Simulation summary

Q: What does PBE+U give for NaTlNi2O3 in P212121?
A: The maximum local spin moment is 1.760 μB.

Task: estimate the PBE+U result for NiB2O4F in P32.
Answer: maximum local spin moment 1.730 μB

Task: estimate the r2SCAN+rVV10 result for AgCrTe2 in R3m (ε_biax = +3% in the (0001) plane).
Answer: maximum local spin moment 3.268 μB, strain energy Es 10.27 meV per atom and avg. in-plane stress (+ = tension) 2.018 GPa

Task: estimate the r2SCAN result for CdFeCr2O6 in Pmc21.
Answer: maximum local spin moment 4.070 μB

Q: What does r2SCAN give for RbCrTe2O8 in P321?
A: The maximum local spin moment is 2.830 μB.

Task: estimate the PBE result for Fe7Ga5BSi2 in Pmma.
Answer: maximum local spin moment 1.710 μB

Q: What does LDA give for CrTiCN in R3m (ε_biax = -3% in the (0001) plane) (remark: doubtful)?
A: The maximum local spin moment is 0.001 μB.

Task: estimate the r2SCAN result for BaLaMnO4 in Aem2.
Answer: maximum local spin moment 3.790 μB

Task: estimate the PBE result for Nb6Ni16Si7 in Fm-3m.
Answer: maximum local spin moment 0.000 μB

Q: What does r2SCAN+rVV10 give for NiWO4 in P2/c ([100] axis strained uniaxially by +1%) (remark: not the ground state)?
A: The maximum local spin moment is 1.648 μB.
Experiment gives unstrained NiWO4 (P2/c) an ordered moment of 2.25 μB (single crystal, for Ni, single-crystal neutron diffraction).

Task: estimate the AM05 result for Sr2LaRuO6 in R-3.
Answer: maximum local spin moment 1.885 μB

Task: estimate the PBE+U result for RbNa2CrO3 in Pnma.
Answer: maximum local spin moment 2.980 μB

Task: estimate the PBE+U result for CoBi2VO6 in C2/c.
Answer: maximum local spin moment 2.710 μB

Task: estimate the r2SCAN result for RbKVF6 in P21.
Answer: maximum local spin moment 0.960 μB

Q: What does r2SCAN give for CuMnTi2F11 in C2/m?
A: The maximum local spin moment is 4.600 μB.

Task: estimate the PBEsol result for LiNbO3-type TiFeO3.
Answer: maximum local spin moment 3.619 μB
Experiment gives TiFeO3 (R-3) an ordered moment of 4 μB (for Fe, approximate, neutron diffraction).

Task: estimate the PBE+U result for Mg2RuMnO6 in P21/c.
Answer: maximum local spin moment 3.760 μB

Q: What does r2SCAN give for Li3MnB2O6 in P21/c?
A: The maximum local spin moment is 3.770 μB.

Q: What does PBEsol give for a two-dimensional crystal of FeNi2Cl6?
A: The maximum local spin moment is 3.470 μB.

Task: estimate the vdW-DF-cx result for Pb2TiRuO6 in Pmm2 (ε_biax = +0.8% in the (001) plane).
Answer: maximum local spin moment 0.358 μB

Q: What does r2SCAN give for BaMn2P2O8 in P-3?
A: The maximum local spin moment is 4.530 μB.

Q: What does PBEsol give for Mn3Cd3O8 in C2/m (+0.75% uniaxial strain along [010])?
A: The maximum local spin moment is 3.598 μB, the strain energy Es is 0.087 meV per atom and the tension-positive uniaxial stress is 0.413 GPa.

Task: estimate the PBE+U result for KVOF3 in C2/m.
Answer: maximum local spin moment 1.080 μB

Q: What does PBE give for SrCoZn2Al2 in Pmma?
A: The maximum local spin moment is 0.000 μB.